First-principles data

r2SCAN+U predicts that AgMo2O7 [P-42_1m] has a largest atomic moment of 0.44 μB, a magnetisation of 0.00 T and a lead of parallel spins over the best other order of -33 meV per magnetic atom. r2SCAN+rVV10 predicts that NaPb14GdS16 [I4/mmm] (remark: the magnetic order is undecided) has a largest atomic moment of 6.98 μB, a magnetisation of 0.10 T and a lead of parallel spins over the best other order of -2 meV per magnetic atom. In the lab, Fe0.75Rh0.25 (alloy) shows a saturation moment per atom of 2.39 μB (0 K). r²SCAN gives Fe3Rh [P4/nmm] (remark: the magnetic order is undecided) a largest atomic moment of 3.12 μB, a magnetisation of 2.18 T, a size of the spin polarisation at Fermi level of 53 % and a lead of parallel spins over the best other order of 2 meV per magnetic atom. HSE06 predicts that AlVSiO5 [Pnma] has a largest atomic moment of 1.52 μB, a magnetisation of 0.00 T and a lead of parallel spins over the best other order of -26 meV per magnetic atom. r²SCAN gives Zr6Au3C4 [P63/mmc] (remark: the magnetic order is undecided) a largest atomic moment of 0.07 μB. r²SCAN gives Sc3Co2Al [Fd-3m] a largest atomic moment of 1.23 μB, a magnetisation of 0.00 T, a size of the spin polarisation at Fermi level of 0.00 % and a lead of parallel spins over the best other order of -21 meV per magnetic atom. r²SCAN predicts that Co14Ni [P4_2/mnm] has a largest atomic moment of 2.04 μB, a magnetisation of 1.91 T, a size of the spin polarisation at Fermi level of 77 % and a lead of parallel spins over the best other order of 126 meV per magnetic atom. r²SCAN gives La23PdO24(O2)12 [Pm] (remark: the magnetic order is undecided) a largest atomic moment of 0.28 μB, a magnetisation of 0.01 T and a lead of parallel spins over the best other order of 0.0 meV per magnetic atom. r²SCAN gives Ni7Pt24Bi [Pm-3m] (remark: the magnetic order is undecided) a largest atomic moment of 1.22 μB, a magnetisation of 0.13 T, a size of the spin polarisation at Fermi level of 3 % and a lead of parallel spins over the best other order of -13 meV per magnetic atom. r²SCAN predicts that Mo3Fe3SiP2 [P-62m] has a largest atomic moment of 2.15 μB, a magnetisation of 0.00 T, a size of the spin polarisation at Fermi level of 0.00 % and a lead of parallel spins over the best other order of -58 meV per magnetic atom. r²SCAN gives Nb3MoCo2Ni2Si4 [Pm] a largest atomic moment of 0.97 μB, a magnetisation of 0.00 T, a size of the spin polarisation at Fermi level of 0.00 % and a lead of parallel spins over the best other order of -11 meV per magnetic atom. r2SCAN+U gives AgCu5Ge5BO18 [P1] a largest atomic moment of 0.69 μB, a magnetisation of 0.00 T and a lead of parallel spins over the best other order of -21.9 meV per magnetic atom. r²SCAN gives AgCr2F7 [Imma] a largest atomic moment of 2.38 μB, a magnetisation of 0.00 T and a lead of parallel spins over the best other order of -11 meV per magnetic atom. r²SCAN gives La4CuAl3O12 [C2/c] a largest atomic moment of 0.94 μB, a magnetisation of 0.00 T and a lead of parallel spins over the best other order of -133 meV per magnetic atom. r²SCAN predicts that RbBa7Sc4Nb4O24 [P-4m2] (remark: the magnetic order is undecided) has a largest atomic moment of 0.06 μB, a magnetisation of 0.02 T and a size of the spin polarisation at Fermi level of 56 %. r²SCAN predicts that Na7Pr16InAlRu7O48 [P-1] (remark: 4f moments left out; the magnetic order is undecided) has a largest atomic moment of 1.59 μB, a magnetisation of 0.03 T and a lead of parallel spins over the best other order of -9 meV per magnetic atom. r²SCAN gives Ti3Os2Ir2Si [Pn-3m] a largest atomic moment of 0.22 μB, a magnetisation of 0.11 T and a size of the spin polarisation at Fermi level of 29 %. r²SCAN gives CoPt2 [P6_3mc] a largest atomic moment of 2.20 μB, a magnetisation of 0.00 T, a size of the spin polarisation at Fermi level of 0.00 % and a lead of parallel spins over the best other order of -28 meV per magnetic atom. r²SCAN gives Tc6CoIr3 [P2_1/m] a largest atomic moment of 1.16 μB, a magnetisation of 0.00 T, a size of the spin polarisation at Fermi level of 0.00 % and a lead of parallel spins over the best other order of -10 meV per magnetic atom. In experiments on FeNi2 (alloy, Fm-3m), the saturation moment per atom is 1.444 μB (2 K, SQUID). r²SCAN gives FeNi2 [P2/m] a largest atomic moment of 3.01 μB, a magnetisation of 1.51 T, a size of the spin polarisation at Fermi level of 58 % and a lead of parallel spins over the best other order of 13 meV per magnetic atom. r²SCAN gives YNi7O12 [Im-3] a largest atomic moment of 0.92 μB, a magnetisation of 0.45 T, a size of the spin polarisation at Fermi level of 78 % and a lead of parallel spins over the best other order of 7 meV per magnetic atom. r²SCAN gives Tl2Fe2O7 [Fd-3m] a largest atomic moment of 1.86 μB, a magnetisation of 0.00 T and a lead of parallel spins over the best other order of -219.1 meV per magnetic atom. r2SCAN+D4 gives TiV2Te3 [P6_322] a largest atomic moment of 2.52 μB, a magnetisation of 0.00 T, a size of the spin polarisation at Fermi level of 0.00 % and a lead of parallel spins over the best other order of -119 meV per magnetic atom. r²SCAN gives Fe5As2Te2 [P4_2/m] a largest atomic moment of 2.90 μB, a magnetisation of 0.93 T, a size of the spin polarisation at Fermi level of 9 % and a lead of parallel spins over the best other order of 10.1 meV per magnetic atom.